Simulation summary

SnPb$_2$O$_4$ [P1, No. 1], +4.5% biaxial strain in the (001) plane, other dimensions held | hybrid DFT (HSE06) | calculated smallest direct gap: 2.718 eV
Ba$_2$Au$_4$ZnGaIn$_2$ [C222, No. 21], +2% biaxial strain in the (001) plane, other dimensions held | DFT (r2SCAN) | density of states within about 0.2 eV of the Fermi level: 0.537 states/eV per atom | energy relative to the unstrained cell: 7.801 meV/atom | mean in-plane stress, positive in tension: 2.328 GPa
BaLaTi$_2$O$_5$ [P4/mmm, No. 123] | DFT-PBEsol | bulk modulus: 163 GPa
TiMoSi$_4$ [C2/m, No. 12] | DFT-PBEsol | volume: 13.6 Å³/atom
Cu2HgTiTe4 [I-42m] | DFT (LDA) | formation energy: -0.20 eV/atom
VSi [Pnma, No. 62] | optB88-vdW | density of states within about 0.2 eV of the Fermi level: 0.884 states/eV per atom
Cs$_3$K$_2$AuSb$_2$ [R$\bar{3}$m, No. 166], +2.4% biaxial strain in the (0001) plane | TASK | calculated band gap: 2.48 eV
Nb$_2$RuAl$_3$ [P6$_3$/mmc, No. 194] | DFT-PBEsol | lowest optical phonon at the zone centre (negative if imaginary): 95.63 cm⁻¹ | resistivity from phonons at 300 K (in the basal plane): 47.31 μΩ cm | resistivity from phonons at 300 K (along c): 33.65 μΩ cm | electron-phonon coupling constant λ: 0.402 | electrons' mean free path at 300 K: 3.997 nm
NbPd$_2$ [Immm, No. 71], at 6 GPa | DFT (r2SCAN) | volume: 15.2 Å³/atom
W2CuRh [Pmm2] | r²SCAN+SOC | formation energy: 0.12 eV/atom
Y4Se3STe2 [C2] | hybrid DFT (HSE06) | lattice constant a: 6.988 Å | lattice constant b: 13.46 Å | lattice constant c: 6.987 Å | density: 4.617 g/cm³ | mean distance to the nearest neighbour: 2.831 Å | β of the conventional cell: 105.7 °
D022 VNi$_3$ [I4/mmm, No. 139], -0.75% biaxial strain in the (001) plane | hybrid DFT (HSE06) | volume: 10.7 Å³/atom; vs measured: unstrained VNi3 (I4/mmm): volume = 11.31 Å³/atom (diffraction)
YFe$_2$Ga$_2$C [P4/mmm, No. 123], +3% biaxial strain in the (001) plane | DFT (r2SCAN) | strain normal to the (001) plane: -1.897 %
GeSiC2 [R3m], at 20 GPa | DFT (r2SCAN) | lowest optical phonon at the zone centre (negative if imaginary): 163.2 cm⁻¹
CaLaAgSeTe$_2$ [Cmcm, No. 63], on the lattice of SrLaAgSeTe2 | HISS+SOC | calculated smallest direct gap: 1.930 eV
Sc$_2$RuNi [P4/mmm, No. 123] | DFT (r2SCAN) (remark: without LO-TO splitting) | highest zone-center phonon frequency: 321 cm-1
AlB2-type VB2 [P6/mmm], +1.5% shear strain between [0001] and [1-100] | hybrid DFT (HSE06) (remark: without LO-TO splitting) | highest zone-center phonon frequency: 958 cm-1
BaMg$_3$La$_2$ [P4/mmm, No. 123], -1.5% uniaxial strain along [110] | r²SCAN+D3(BJ)-ATM+SOC | density of states within about 0.2 eV of the Fermi level: 0.890 states/eV per atom | energy relative to the unstrained cell: 0.959 meV/atom | uniaxial stress, positive in tension: -0.662 GPa
Al5P3As2 [R3m], +2.4% biaxial strain in the (0001) plane | PET-OMat-S (machine-learned potential) | mean lattice thermal conductivity at 300 K: 38.97 W/(m K) | lattice thermal conductivity across the c axis at 300 K: 46.76 W/(m K) | mean lattice thermal conductivity at 300 K with a single isotope of each element: 38.97 W/(m K)
HfSSe [P3m1, No. 156], on the lattice of MoSSe | DFT (LDA) | density of states within about 0.4 eV of the Fermi level: 0.457 states/eV per atom
BaLaIn$_4$ [P6/mmm, No. 191] | DFT-PBEsol | elastic constant C33: 40.43 GPa | elastic constant C44: 27.72 GPa | highest zone-centre vibration of the computed cell: 150.1 cm⁻¹ | Poisson's ratio (Hill average): 0.259 | longitudinal speed of sound in a polycrystal: 3.140 km/s | transverse speed of sound in a polycrystal: 1.791 km/s
CsSbO2 [C2/c] | DFT (r2SCAN) | calculated smallest direct gap: 2.755 eV
MoCu$_4$Al$_3$ [P4/mmm, No. 123], on the lattice of MoRu4Al3 | DFT-PBEsol (remark: without LO-TO splitting) | highest zone-center phonon frequency: 311 cm-1
VGa$_3$ [I4/mmm, No. 139] | hybrid DFT (HSE06) | volume: 14.4 Å³/atom